Simulation summary

TiO₂(B) (C2/m) / rigid-ion Morse (force field) (remark: doubtful: it relaxed to a cell whose proportions differ from the given one's by over 8%) / V/N 12.3 Å³/atom [experiment: TiO2 (P42/mnm): volume = 10.41 Å³/atom (diffraction)]
ordered Hf₀.₅Zr₀.₅CuSi₂ (P4mm) / PET-MAD-S 1.6 (machine-learned potential) / V/N 15.2 Å³/atom
KIn₃ (Fm-3m) / MACE-MPA-0 (machine-learned potential) / V/N 30.0 Å³/atom
In2Ga2BAlAs6 (Cm) / PBEsol / V/N 22.6 Å³/atom
HfNbB₄ (Immm) / RPBE / V/N 9.8 Å³/atom
ordered Mg₀.₅Zn₀.₅O (P4/mmm) / RPBE / V/N 10.3 Å³/atom
ellisite (Tl3AsS3) (R3m) / PBE / V/N 29.2 Å³/atom [experiment: volume = 26.41 Å³/atom (diffraction)]
GeBi₂Te₄ (R-3m) / r²SCAN+rVV10 / V/N 32.6 Å³/atom [experiment: volume = 29.61 Å³/atom (diffraction)]